DFT results

| Crystal | Symmetry | Case | measured | Theory | Calculated energy band gap [eV] |
|---|---|---|---|---|---|
| AlAs$_{4}$GaInV | Pm | +2.4% uniaxial strain along [100], other dimensions held | - | r²SCAN0 | 2.04 |
| HfSe$_{3}$ | P2$_{1}$/m | -1.5% biaxial strain in the (001) plane, other dimensions held | unstrained HfSe3 (P21/m): band gap = 1.02 eV | HISS | 0.98 |
| AlSb | P6$_{3}$/mmc | +2% biaxial strain in the (0001) plane, other dimensions held | unstrained AlSb (F-43m): band gap = 1.6 eV | HSE | 0.00 |
| BaLiSb | P6$_{3}$/mmc | - | - | GW (G0W0 from HSE06) | 1.63 |
| Ga3SiCN3 | Pm | - | - | HSE | 3.87 |
| Ag$_{2}$Cl$_{6}$MgSn | R3 | - | - | HSE | 4.24 |
| Bi$_{2}$Se$_{3}$ | P2$_{1}$/m | - | Bi2Se3 (trigonal layered, R-3m): band gap = 0.2 eV (optical measurement) | r²SCANh+SOC | 0.98 |
| IrTa | Cmcm | - | - | BEEF-vdW | 0.00 |
| ordered NbNiSi$_{0.75}$Ge$_{0.25}$ | I4mm | - | - | GGA-PBEsol | 0.00 |
| STeV | P-6m2 | - | - | r²SCAN+rVV10 | 0.00 |
| ordered BaMg$_{0.5}$Cd$_{0.5}$ZnSe$_{3}$ | C2/m | - | - | DD-RSH-CAM | 3.29 |
| ordered Mg$_{0.6}$Zn$_{0.4}$S$_{0.8}$Te$_{0.2}$ | P1 | - | - | r²SCAN | 3.07 |
| AlPd$_{2}$Ta | P4/mmm | +1% biaxial strain in the (001) plane | - | MS2 | 0.00 |
| AgGaPtZn | P4mm | - | - | HSE03+SOC | 0.00 |
| Au$_{2}$MgZr | P6$_{3}$/mmc | - | - | HSE | 0.00 |
| t-LaO$_{4}$V | - | - | LaO4V (monoclinic monazite, P21/c): band gap = 3.5 eV (powder) | TPSS | 3.05 |
| AuInNi$_{2}$Sn$_{2}$ | P-4m2 | on the lattice of Cu2InAuSn2 | - | HISS | 0.00 |
| Mo$_{5}$Ta$_{3}$ | Fmmm | on the lattice of W3Mo5 | - | r²SCAN | 0.00 |
| Ag$_{4}$BC | P4/mmm | - | - | DFT-LDA | 0.00 |
| Ba2AuAs | Fm-3m | - | - | SCAN | 0.79 |
| AgHfNbO$_{5}$ | C2/c | on the lattice of AgHfVO5 | - | HISS | 4.44 |
| MgAg2Zn3 | P6/mmm | on the lattice of MgPd2Zn3 | - | HSE | 0.00 |
| Ge$_{2}$LaPt$_{2}$Ti | P-3m1 | on the lattice of LaScPt2Ge2 | - | rev-vdW-DF2 | 0.00 |
| ordered Mo$_{0.375}$W$_{0.625}$ | C2 | on the lattice of Nb3W5 | - | rSCAN | 0.00 |
| BeCu$_{2}$S$_{4}$Si | I-42m | +3% biaxial strain in the (100) plane | - | LDA (VWN) | 1.41 |
| tetradymite-type Bi$_{2}$Se$_{2}$Te | - | +2.4% shear strain between [1-100] and [11-20] | unstrained Bi2Se2Te (alloy, R-3m): band gap = 0.25 eV (ARPES at 10-80 K) | rVV10 | 0.43 |
| MgZn4Se3Te2 | R3m | +2% biaxial strain in the (0001) plane, other dimensions held | - | RS-DDH+SOC | 1.27 |
| GeK$_{2}$MgO$_{4}$ | I-4 | - | - | r²SCAN | 4.38 |
| wurtzite BP | P6$_{3}$mc | +1.6% uniaxial strain along [11-20], other dimensions held | unstrained BP (zinc blende, F-43m): band gap = 2.0 eV | GLLB-SC | 1.38 |
| Mo3Te5Se | R3 | - | - | r²SCAN+rVV10 | 0.45 |
| Mg3Zn3S2Te3Se | Cm | +2% uniaxial strain along [010], other dimensions held | - | r²SCAN | 2.05 |
| As$_{2}$Mg$_{2}$O$_{8}$Sr | R-3 | - | - | HSE | 5.53 |